Calculated properties

| compound | symmetry | case | method | remark | result | observed |
|---|---|---|---|---|---|---|
| ordered CoGe<sub>0.5</sub>Si<sub>0.5</sub> | P2<sub>1</sub> | - | MACE-MPA-0+D3(BJ) (machine-learned potential) | - | mean atomic volume 11 Å³ per atom | - |
| TaTiGeSi<sub>3</sub> | C2 | - | PET-MAD-S 1.6 (machine-learned potential) | - | K<sub>0</sub> 147 GPa | - |
| KBiRu2O6 | P4/mmm | - | PBEsol | - | density 7.636 g/cm3; mean NN distance 2.087 Å; lattice parameter a 3.970 Å; c 7.536 Å; mean bond length between the Bi site and its 12 nearest neighbours 2.646 Å | - |
| NiBi<sub>2</sub>SnO<sub>6</sub> | R3 | - | PBEsol+U | - | reciprocal of the direction-averaged inverse hole effective mass 2.308 m_e; largest on-site spin moment 1.733 μB | - |
| WMoS2Se2 | Cm | -0.75% biaxial strain in the (100) plane | GFN1-xTB (tight binding) | doubtful: it relaxed to a cell whose proportions differ from the given one's by over 8% | reciprocal of the direction-averaged inverse hole effective mass 0.928 m_e; E(ε) − E(0) 1.226 meV per atom; ⟨σ<sub>∥</sub>⟩ (tension positive) -1.487 GPa | - |
| Ga<sub>3</sub>ScO<sub>6</sub> | Cm | - | GFN1-xTB (tight binding) | - | mean atomic volume 11 Å³ per atom | - |
| ordered Sc<sub>0.5</sub>Al<sub>0.5</sub>N | P-4m2 | - | PBEsol | - | reciprocal of the direction-averaged inverse hole effective mass 1.856 m_e; Hill shear modulus 58.03 GPa; Young's modulus (Voigt–Reuss–Hill average) 156.2 GPa; elastic stiffness coefficient c<sub>11</sub> 295.3 GPa; elastic stiffness coefficient c<sub>12</sub> 65.91 GPa | - |
| HfLiGa | P-6m2 | - | AM05 | doubtful: it includes the strain energy of another functional's geometry | heat of formation -0.2 eV atom⁻¹ | - |
| ordered Hf<sub>0.75</sub>Zr<sub>0.25</sub>O<sub>2</sub> | Amm2 | under +2.25% shear between [010] and [100] | PBEsol | doubtful | reciprocal of the direction-averaged inverse hole effective mass 1.206 m_e | - |
| B2 RuZr | - | - | LDA | - | heat of formation -0.7 eV atom⁻¹ | formation enthalpy -137 kJ/mol (calorimetry) |
| Si | Ia-3 | - | r2SCAN | - | mean atomic volume 18 Å³ per atom | volume 18.26 Å³/atom (diffraction) |
| VSnS2Se2 | P3m1 | +1.5% biaxial strain in the (0001) plane | PBE+D3(BJ) | - | density of states N(E) averaged over approximately E<sub>F</sub> ± 0.2 eV 0.299 states/eV per atom; electron spin polarization in an energy window around E<sub>F</sub> 81.00 %; largest on-site spin moment 1.167 μB; E(ε) − E(0) 4.088 meV per atom; ⟨σ<sub>∥</sub>⟩ (tension positive) 2.054 GPa | - |